First-principles data

Crystal; Symmetry; Case; lab value; Functional; Remark; Calculated band-gap energy [eV]
ordered Sn0.2Ge0.4Si0.4; R3m, No. 160; -; -; r2SCANh; -; 0.45
HfZrC2O8; I-4m2; at 1.5 GPa; -; DFT (r2SCAN); -; 4.89
ordered Ga0.5Al0.5Sb; R3m, No. 160; -; -; HSE06@PBE; -; 0.95
ordered Si1.5Ge0.5C; Cm, No. 8; under biaxial strain of +1.5% in the (001) plane; -; DFT (LDA); -; 0.00
ordered Ge0.3125Si0.6875; Pm, No. 6; under biaxial strain of -0.5% in the (001) plane; -; PBE+rVV10L; -; 0.35
h-BN; P63/mmc; -; band gap 6.5 eV (hexagonal, approximate value); DFT (PBEsol); -; 3.40
Ge4SSe2Te; Pm; +4.5% uniaxial strain along [010]; -; rev-vdW-DF2; -; 0.49
CoNiSi2; Pmn21, No. 31; under biaxial strain of +1% in the (001) plane; -; DFT (LDA); -; 0.00
lanthanum yttrium oxide; P-3m1, No. 164; -; -; DFT (PBEsol); -; 3.86
InSc2N3; P-3m1, No. 164; -; -; PW91; -; 1.06
CdMnTe2; Cm; +2.25% shear strain between [100] and [010]; unstrained CdMnTe2 (alloy, F-43m): band gap 2.1 eV (293 K, optical absorption edge); HSEsol; doubtful: the step to a band edge, which was taken from another method's bands, may not hold here; 2.08
B2NP; Cm; -1.5% biaxial strain in the (001) plane; -; HSE06@PBE; -; 1.40